Computed values

crystal	symmetry	system	method	remark	result	experimental value
orthorhombic GaHg$_3$Sr$_2$Ba$_2$	Pmm2	1/1 SL	PET-OMat-S (machine-learned potential)	-	G$_{VRH}$ 7.35 GPa; isotropic Young's modulus in the Voigt–Reuss–Hill (VRH) scheme 19.84 GPa; highest zone-center phonon frequency of the computed cell 98.92 cm^-1; Voigt-Reuss-Hill Poisson ratio ν$_{VRH}$ 0.349; polycrystalline longitudinal sound velocity 2.225 km/s; aggregate shear-wave velocity V$_S$ 1.070 km/s	-
tetragonal In$_2$Ni$_2$Co$_2$CdMg	P$\bar{4}$m2	1/1 SL	LDA	doubtful	ΔH$_f$ -0.02 eV per atom	-
rock salt TaC	Fm$\bar{3}$m	-	rMS-RPBEl	-	volume per atom 11.1 Å³ per atom	volume 11.04 Å³/atom (diffraction)
V3Cr3Sn2	R32	1 + 1 superlattice	HSE06	-	DOS within ~0.4 eV of E$_F$ 0.455 states/eV per atom	-
In4SbAs2P	Cm	1 + 1 superlattice	r2SCAN	-	mean bond length at the Sb site for 4-fold coordination 2.774 Å; mean bond length at the P site for 4-fold coordination 2.607 Å	-
tetragonal W$_2$HfN	P4/nmm	-	HSE06	-	volume per atom 13.8 Å³ per atom	-
YSeS	Pmmn	2 + 2 superlattice	HSEsol	-	calculated band gap 1.31 eV	-
cubic Zn$_2$C	Fm$\bar{3}$m	-	PBEsol	-	ΔH$_f$ 0.68 eV per atom	-